formula	space group	system	method	remark	magnetic moment [μ_B/atom]	lab value
MnCu4Hg5	P4/mmm	-1.2% biaxial strain in the (001) plane	vdW-DF2	-	0.38	-
VFeGaC	P-3m1	-	DFT-HSE06	-	0.55	-
fluorite AmO2	-	biaxially strained by +1.5% in the (001) plane	DFT-PBEsol	-	1.67	-
CsCl-type NiMn	-	biaxially strained by -0.5% in the (001) plane	DFT-r2SCAN	-	2.42	-
NdAgSeTe	R-3m	-	r2SCAN0	-	0.75	-
CoNiAgCu	Pmm2	-	r2SCAN+rVV10	-	0.60	-
FeCo2PtN	P4/mmm	at 9 GPa	DFT-r2SCAN	-	1.29	-
FeCl2F6	R-3	in the OsCl2F6 lattice	OFR2	-	0.22	-
Fe4CoCu3B4	Amm2	-	DFT-PBEsol	-	0.67	-
Mn2Fe5Ni	P4mm	-	DFT-PBEsol	-	1.83	-
CaVS3	Pnma	-	HSEsol	-	0.20	-
BaSrNiVO6	F-43m	-	AM05	-	0.09	-
AmOI	-	sheet	rev-vdW-DF2+U+SOC	-	1.89	-
MnFe2Al	I4/mmm	-	DFT-PBEsol	doubtful	0.00	MnFe2Al (Fm-3m): saturation moment per atom 0.395 μB (magnetization)
Dy2CuO4	I4/mmm	-	N12	-	1.44	-
V3MnIr4	Cmmm	-	DFT-r2SCAN	doubtful	0.06	-